{"formula": "Gd3ZrO", "sg": "P-4m2", "xc": "HSE12s", "computed band gap [eV]": 0.0}
{"formula": "SrPdO3", "sg": "Cmcm", "xc": "PBEsol", "bulk modulus [GPa]": 151}
{"formula": "Si2GeSn", "sg": "P3m1", "case": "-2% biaxial strain in the (10-10) plane", "xc": "PET-OMat-S (machine-learned potential)", "volume [Å³/atom]": 24}
{"formula": "In6Sb3Te2Se", "sg": "C2/m", "xc": "PBEsol", "volume [Å³/atom]": 27}
{"formula": "VMoNbS6", "sg": "Cm", "case": "-2% (001) biaxial strain", "xc": "r2SCAN+D3(BJ)", "remark": "without LO-TO splitting", "highest zone-center phonon [cm-1]": 448}
{"formula": "ordered CdS0.25Se0.75", "sg": "P-4m2", "xc": "r2SCAN", "formation energy [eV/atom]": -0.8}
{"formula": "CdIn2PbO6", "sg": "R-3", "xc": "PET-MAD-S 1.6 (machine-learned potential)", "shear modulus (Hill average) [GPa]": 51.55, "Young's modulus (Hill average) [GPa]": 136.2, "elastic constant C11 [GPa]": 229.8, "elastic constant C12 [GPa]": 111.3, "elastic constant C13 [GPa]": 73.35, "elastic constant C33 [GPa]": 183.8}
{"formula": "CuSbS", "sg": "Pnma", "xc": "r2SCAN", "lowest optical phonon at the zone centre (negative if imaginary) [cm⁻¹]": 28.45}
{"formula": "YSc2GaN4", "sg": "Cmmm", "case": "-2.4% (001) biaxial strain", "xc": "r2SCAN", "computed smallest direct gap [eV]": 0.719}
{"formula": "Sc3Pt2Al", "sg": "Immm", "xc": "PBEsol", "volume [Å³/atom]": 18}
{"formula": "MnC2N2S2", "sg": "P-1", "xc": "LDA", "largest spin moment on one atom [μB]": 4.231, "observed": "MnC2N2S2 (C2/m): ordered moment 4.02 μB (for Mn, 1.5 K, neutron powder diffraction)"}
{"formula": "CdBe5S5Se", "sg": "P3m1", "xc": "r2SCAN", "electron effective mass [m_e]": 0.85}